## zinc-blende BP (F-43m, cubic), biaxial ε∥ = -1.5%, (001) plane
PBEsol results
cell volume per atom: 11 Å³/atom
measured: unstrained BP (F-43m): volume = 11.68 Å³/atom (diffraction)

## Ba2NH (R-3m)
PBEsol results
cell volume per atom: 23 Å³/atom
measured: volume = 23.97 Å³/atom (293 K, diffraction)

## BrNa (Cmcm, orthorhombic)
PET-OMat-S (machine-learned potential) results
remark: doubtful: it relaxed to a cell whose proportions differ from the given one's by over 8%
cell volume per atom: 31 Å³/atom
measured: BrNa (Fm-3m): volume = 26.64 Å³/atom (diffraction)

## zinc-blende CdSe (F-43m), -1.6% uniaxial strain along [001]
PW91 results
cell volume per atom: 30 Å³/atom
measured: unstrained CdSe (P63mc): volume = 28.05 Å³/atom (diffraction)

## CuAu-ordered AlGaN2 (P-4m2, tetragonal)
PBEsol results
cell volume per atom: 11 Å³/atom

## hcp Cd (P63/mmc)
PBEsol results
cell volume per atom: 21 Å³/atom
measured: volume = 21.59 Å³/atom (diffraction)

## CVW (I-4m2, tetragonal)
PET-OMAD-S (machine-learned potential) results
cell volume per atom: 12 Å³/atom

## PtS (P42/mmc), +1% uniaxial strain along [001]
PBEsol results
cell volume per atom: 18 Å³/atom
measured: unstrained PtS (P42/mmc): volume = 18.36 Å³/atom (diffraction)

## B2 MgPd
EAM (force field) results
cell volume per atom: 18 Å³/atom
measured: volume = 15.19 Å³/atom (diffraction)

## Hg2Te3Zn (I-4m2, tetragonal)
PBEsol results
cell volume per atom: 32 Å³/atom

## TeY (P-6m2, hexagonal)
PET-OMAD-S (machine-learned potential) results
cell volume per atom: 28 Å³/atom
measured: TeY (Fm-3m): volume = 28.30 Å³/atom (diffraction)

## InN2Sc (R3m, rhombohedral), under an applied pressure of 5 GPa
PBEsol results
cell volume per atom: 14 Å³/atom